{"compound": "Y3Sc2InN6", "space_group": "Cmmm", "system": "(010) surface, 14.2 Å film", "method": "r²SCAN", "electron affinity χ [eV]": 2.76}
{"compound": "Si4C3Ge", "space_group": "Pmc21", "system": "neutral Ge vacancy, 32-atom cell", "method": "r²SCAN", "average outward movement of the atoms coordinating the defect site [Å]": -0.157, "maximum host-atom displacement Δr_max [Å]": 0.366}
{"compound": "ordered Sn0.5Ge0.25Si0.25", "space_group": "I-42d", "system": "(110) face, 4.3 Å thick hydrogen-passivated film", "method": "r2SCAN+rVV10+SOC", "valence band maximum below the vacuum level [eV]": 5.03}
{"compound": "Sc5O2", "space_group": "P-1", "system": "vanadium substitutional on Sc (site 3 of 3), substitution level 1/20", "method": "GGA-PBEsol", "energy of substitution [eV]": 1.20}
{"compound": "Cu3Au-type CrPt3", "method": "r²SCAN", "D(E) averaged from about 0.4 eV below to about 0.4 eV above E_F [states/eV per atom]": 1.089, "spin polarisation of the electronic states near the Fermi level [%]": 49.83, "max. atomic spin moment m_s [μ_B]": 3.178, "lab value": "ordered moment 2.88 μB (for Cr, polarized neutron diffraction)"}
{"compound": "Pb2Sn4S3Se3", "space_group": "P3m1", "system": "neutral S-on-Sn antisite defect (S_Sn) (site 4 of 4), relative to the pure elements, supercell of 36 atoms", "method": "HSE06", "remark": "doubtful: it includes the strain energy of another functional's geometry", "formation energy [eV]": 1.39}
{"compound": "ordered Hf0.75Ti0.25As", "space_group": "P3m1", "method": "SOGGA", "D(E) averaged from about 0.2 eV below to about 0.2 eV above E_F [states/eV per atom]": 0.302}
{"compound": "Hf3Ti3GeSi2", "space_group": "P-62m", "system": "(10-10) face, film thickness 18.1 Å", "method": "HSE06", "WF [eV]": 3.85}
{"compound": "Na4Zn2FeCuF12", "space_group": "Cm", "method": "r²SCAN", "calculated energy band gap [eV]": 0.00}
{"compound": "TiNb2TaCo4Si4", "space_group": "Pmm2", "method": "PET-OMat-S (machine-learned potential)", "Θ_D (elastic) [K]": 400.4}
{"compound": "TaMo2S6", "space_group": "Cm", "system": "2D sheet, 1L nanosheet", "method": "vdW-DF3-opt2", "D(E) averaged from about 0.2 eV below to about 0.2 eV above E_F [states/eV per atom]": 0.321}
{"compound": "Mg3Pt7", "space_group": "C2/m", "method": "SevenNet-0 (machine-learned potential)", "lowest q = 0 optical phonon frequency ν_opt (minus sign if imaginary) [cm^-1]": 50.18}
{"compound": "ordered InAs0.8Sb0.2", "space_group": "Imm2", "system": "(100) face, film thickness 4.4 Å", "method": "GGA-PBEsol", "surface formation energy [J/m^2]": 0.43}
{"compound": "RuCo3Ni3", "space_group": "R3m", "system": "(11-20) face, film thickness 5.0 Å", "method": "r²SCAN", "net magnetization [μB per atom]": 1.19}
{"compound": "Ba3Hf2O7", "space_group": "I4/mmm", "system": "Y substitutional on Ba (Y_Ba) (9-fold site), substitution level 1/6", "method": "r²SCAN", "total magnetic moment per cell [μ_B]": 0.997, "max. atomic spin moment m_s [μ_B]": 0.234}
{"compound": "MgNi2Al", "space_group": "P4/mmm", "system": "(110) face, film thickness 4.1 Å", "method": "MACE-MPA-0 (machine-learned potential)", "surface formation energy [J/m^2]": 1.39}
{"compound": "La6Pd13Zn4", "space_group": "Im-3m", "system": "In substitutional on Pd (In_Pd) (6-fold site), substitution level 1/26", "method": "r²SCAN", "D(E) averaged from about 0.4 eV below to about 0.4 eV above E_F [states/eV per atom]": 0.367}
{"compound": "MgHfNi4", "space_group": "F-43m", "system": "neutral Hf-on-Mg antisite defect (Hf_Mg), relative to the pure elements, supercell of 24 atoms", "method": "N12", "remark": "doubtful: it includes the strain energy of another functional's geometry", "formation energy [eV]": -0.27}
{"compound": "Zr4NiGa", "space_group": "I422", "method": "GAM", "D(E) averaged from about 0.4 eV below to about 0.4 eV above E_F [states/eV per atom]": 1.181}
{"compound": "Ra2ScPtO6", "space_group": "Fm-3m", "system": "Ni substitutional on Pt (Ni_Pt), substitution level 1/4", "method": "r²SCAN", "spin polarisation of the electronic states near the Fermi level [%]": -36.35}
{"compound": "Pd6NiIn5", "space_group": "Immm", "system": "(001) face, film thickness 6.5 Å", "method": "r²SCAN", "nearest-neighbor distance averaged over all atoms [Å]": 2.716, "film thickness t from the outermost nuclear positions [Å]": 4.787, "shortest interatomic distance d_min [Å]": 2.646}
{"compound": "HfTaS2Se2", "system": "2D sheet", "method": "r²SCAN", "lattice parameter a [Å]": 3.557, "cell length b [Å]": 6.193, "nearest-neighbor distance averaged over all atoms [Å]": 2.529, "z_max − z_min of the atomic positions [Å]": 3.272, "average distance from Se to its 3 nearest neighbors [Å]": 2.630}
{"compound": "Ta5WMo6", "space_group": "Immm", "method": "GGA-PBEsol", "D(E) averaged from about 0.4 eV below to about 0.4 eV above E_F [states/eV per atom]": 0.598}
{"compound": "La5Sn3O", "space_group": "P63/mcm", "system": "C substitutional on O (C_O), substitution level 1/4", "method": "GGA-PBEsol", "energy of substitution [eV]": 5.53}
{"compound": "Zn8CS7", "space_group": "P3m1", "system": "middle pair", "method": "r2SCAN+rVV10", "remark": "doubtful: it includes the strain energy of another functional's geometry", "pair interaction energy (negative = attractive) [eV]": 0.159}
{"compound": "Cu7GaSi2", "space_group": "I4/mmm", "system": "(100) face, film thickness 4.0 Å", "method": "LDA", "remark": "doubtful: it includes the strain energy of another functional's geometry", "surface formation energy [J/m^2]": 1.22}
{"compound": "Ba2OHI", "system": "slab model of the (100) surface, ~12 Å thick, indexed on the ordered crystal's axes", "method": "r²SCAN", "valence band maximum below the vacuum level [eV]": 4.68}
{"compound": "B2 nickel monoaluminide", "system": "Sc substitutional on Ni (Sc_Ni), substitution level 1/16", "method": "MACE-MPA-0 (machine-learned potential)", "energy of substitution [eV]": 2.10}
{"compound": "MnPt5", "space_group": "C2/m", "method": "HSE06", "remark": "not the ground state", "D(E) averaged from about 0.4 eV below to about 0.4 eV above E_F [states/eV per atom]": 0.597, "spin polarisation of the electronic states near the Fermi level [%]": -18.89, "max. atomic spin moment m_s [μ_B]": 4.396}
{"compound": "Mo2SeTe3", "space_group": "P2/m", "system": "sheet, 2 layers", "method": "HSE12", "calculated E_g (direct) [eV]": 1.629}
{"compound": "FeNi2", "space_group": "I4/mmm", "method": "WC", "D(E) averaged from about 0.2 eV below to about 0.2 eV above E_F [states/eV per atom]": 0.823, "mean carrier speed at the Fermi energy [10⁵ m/s]": 3.610, "spin polarisation of the electronic states near the Fermi level [%]": -48.85, "max. atomic spin moment m_s [μ_B]": 2.534}
{"compound": "HfTiTa2Ge2", "space_group": "I4mm", "method": "r²SCAN", "lattice parameter a [Å]": 3.827, "c-axis lattice parameter [Å]": 14.47, "density [g/cm3]": 11.49, "nearest-neighbor distance averaged over all atoms [Å]": 2.699, "shortest interatomic distance d_min [Å]": 2.681}